{"formula": "CaGeTe2", "sg": "R-3m", "xc": "HSE06 hybrid DFT", "calculated least direct gap [eV]": 2.08}
{"formula": "monoclinic Lu2MoO6", "sg": "C2/c, monoclinic", "xc": "HSE06 hybrid DFT", "calculated least direct gap [eV]": 3.19}
{"formula": "CuBSe2", "sg": "P-4m2", "xc": "HSE06 hybrid DFT", "calculated least direct gap [eV]": 1.41}
{"formula": "monoclinic Bi2O2(TeO3)", "sg": "C2, monoclinic", "xc": "HSE06 hybrid DFT", "calculated least direct gap [eV]": 3.11, "calculated band gap with spin-orbit coupling [eV]": 3.06, "measured": "Bi2O2(TeO3) (Aem2): band gap = 3.21 eV"}
{"formula": "rhombohedral Si2O3", "sg": "R-3c, rhombohedral", "xc": "HSE06 hybrid DFT", "calculated least direct gap [eV]": 5.75}
{"formula": "sulvanite-type Cu3TaTe4", "xc": "HSE06 hybrid DFT", "calculated least direct gap [eV]": 2.28}
{"formula": "trigonal Nd2ScInO6", "sg": "P31m, trigonal", "xc": "HSE06 hybrid DFT", "remark": "4f levels left out", "calculated least direct gap [eV]": 4.32}
{"formula": "monoclinic Y2HfO5", "sg": "C2/c, monoclinic", "xc": "HSE06 hybrid DFT", "calculated least direct gap [eV]": 5.23, "calculated band gap with spin-orbit coupling [eV]": 5.23}
{"formula": "Lu3O4Br", "sg": "Cmcm", "xc": "HSE06 hybrid DFT", "calculated least direct gap [eV]": 5.72}
{"formula": "monoclinic Ba2BiIrO6", "sg": "C2/m, monoclinic", "xc": "HSE06 hybrid DFT", "calculated least direct gap [eV]": 1.20}
{"formula": "NaLi3Be2F8", "sg": "Pmma", "xc": "HSE06 hybrid DFT", "calculated least direct gap [eV]": 10.06}
{"formula": "trigonal InGeAsS", "sg": "P3m1, trigonal", "xc": "HSE06 hybrid DFT", "calculated least direct gap [eV]": 1.20}
{"formula": "tetragonal PbSe3", "sg": "P-42_1m, tetragonal", "xc": "HSE06 hybrid DFT", "calculated least direct gap [eV]": 1.12}
{"formula": "rhombohedral Li7N2H", "sg": "R-3m, rhombohedral", "xc": "HSE06 hybrid DFT", "calculated least direct gap [eV]": 2.41}
{"formula": "LiAlAs2", "sg": "P-421m", "xc": "r²SCANh", "calculated least direct gap [eV]": 2.19, "density [g/cm³]": 3.36}
{"formula": "monoclinic PbSnS2", "sg": "P2_1/c, monoclinic", "xc": "HSE06 hybrid DFT", "calculated least direct gap [eV]": 1.60}
{"formula": "orthorhombic Y3AlO6", "sg": "Cmc2_1, orthorhombic", "xc": "HSE06 hybrid DFT", "calculated least direct gap [eV]": 6.22}
{"formula": "cubic CsGaSn24Ge4Sb4", "sg": "F-43m, cubic", "xc": "HSE06 hybrid DFT", "calculated least direct gap [eV]": 0.79, "density [g/cm³]": 5.06, "energy above competing phases [meV/atom]": 59}
{"formula": "TiO2-OI", "sg": "Pbca", "xc": "HSE06+D3", "calculated least direct gap [eV]": 3.72, "density [g/cm³]": 4.76, "energy above competing phases [meV/atom]": 38, "measured": "band gap = 3.2 eV (brookite), density = 4.14 g/cm³ (brookite, printed as specific gravity)"}
{"formula": "trigonal Ag2TiS3", "sg": "P31m, trigonal", "xc": "HSE06 hybrid DFT", "calculated least direct gap [eV]": 1.51}
{"formula": "orthorhombic LiAlW2N4", "sg": "Pnnm, orthorhombic", "xc": "HSE06 hybrid DFT", "calculated least direct gap [eV]": 2.34, "calculated band gap with spin-orbit coupling [eV]": 1.29}
{"formula": "RbSbS2", "sg": "C2/c", "xc": "HSE06 hybrid DFT", "calculated least direct gap [eV]": 2.47}
{"formula": "monoclinic HfTi2SnO7", "sg": "Cm, monoclinic", "xc": "HSE06 hybrid DFT", "calculated least direct gap [eV]": 2.88}
{"formula": "monoclinic Li2Sn2S3", "sg": "C2/m, monoclinic", "xc": "HSE06 hybrid DFT", "calculated least direct gap [eV]": 1.05}